DFT results

ScBH (space group R-3m) by r²SCAN -> bulk resistivity at room temperature 17 μΩ-cm
ThSiH (space group Cmcm) by r²SCAN -> bulk resistivity at room temperature 20 μΩ-cm
ZnCaGe (space group P63/mmc) by PBEsol -> bulk resistivity at room temperature 65 μΩ-cm
RuSc2Si (space group Fm-3m) by r²SCAN -> bulk resistivity at room temperature 33 μΩ-cm
Ni2CaAs2 (space group I4/mmm) by PBEsol -> bulk resistivity at room temperature 24 μΩ-cm
HfTaC2 (space group R-3m) by PBEsol -> bulk resistivity at room temperature 14 μΩ-cm
OsAcSi3 (space group I4mm) by r²SCAN -> bulk resistivity at room temperature 35 μΩ-cm
Be7Os2Si2B (space group R3m) by PBEsol -> bulk resistivity at room temperature 59 μΩ-cm
CaSiH (space group Cmcm) by r²SCAN -> bulk resistivity at room temperature 31 μΩ-cm
PbZr2H (space group I4/mcm) by PBEsol -> bulk resistivity at room temperature 52 μΩ-cm
InPd5Ge (space group P4/mmm) by PBEsol -> bulk resistivity at room temperature 8 μΩ-cm
ScHoB4 (space group Pmmm) by r²SCAN -> bulk resistivity at room temperature 14 μΩ-cm
Ag2Sc (space group I4/mmm) by r²SCAN -> bulk resistivity at room temperature 9 μΩ-cm
Ti2C (space group R-3m) by PBEsol -> bulk resistivity at room temperature 24 μΩ-cm
CsCl-type PtSc by PBEsol -> bulk resistivity at room temperature 19 μΩ-cm
AcTe (space group Fm-3m) by r²SCAN -> bulk resistivity at room temperature 31 μΩ-cm
Al2Ga2NaK (space group P4mm) by PBEsol -> bulk resistivity at room temperature 44 μΩ-cm
Bi2YLa (space group R-3m) by PBEsol -> bulk resistivity at room temperature 27 μΩ-cm
NaC3 (space group P-3m1) by PBEsol -> bulk resistivity at room temperature 12 μΩ-cm
α-MoSi2 by PBEsol -> bulk resistivity at room temperature 15 μΩ-cm [experiment: resistivity = 21.6 μΩ cm (bulk)]
Li3Pd4Pb (space group I4/mmm) by r²SCAN -> bulk resistivity at room temperature 10 μΩ-cm
AlZnCuLu (space group F-43m) by PBEsol -> bulk resistivity at room temperature 10 μΩ-cm
MoHfB2 (space group Amm2) by r²SCAN -> bulk resistivity at room temperature 16 μΩ-cm
Be2CuIr (space group P4/mmm) by r²SCAN -> bulk resistivity at room temperature 7 μΩ-cm
CsCl-type LaIn (space group Pm-3m) by r²SCAN -> bulk resistivity at room temperature 46 μΩ-cm
Ni2YbB2C (space group I4/mmm) by r²SCAN -> bulk resistivity at room temperature 17 μΩ-cm
Ga2Cu2YLi (space group Cmmm) by r²SCAN -> bulk resistivity at room temperature 22 μΩ-cm
AlHf3C2 MAX phase by r²SCAN -> bulk resistivity at room temperature 20 μΩ-cm
AuLuGe (space group P63mc) by PBEsol -> bulk resistivity at room temperature 69 μΩ-cm [experiment: resistivity = 90 μΩ cm (polycrystal, 300 K)]
Cu4CsP2 (space group Cmmm) by PBEsol -> bulk resistivity at room temperature 24 μΩ-cm
HfGeTe (space group P4/nmm) by r²SCAN -> bulk resistivity at room temperature 28 μΩ-cm
Si7As (space group P-43m) by r²SCAN -> bulk resistivity at room temperature 32 μΩ-cm